C2H8Cl2CuN4 (C2/c): theory against experiment

Volume
- calculated, r²SCAN+rVV10: 10.95 Å³/atom
- experiment: 11.66 Å³/atom (298 K, diffraction)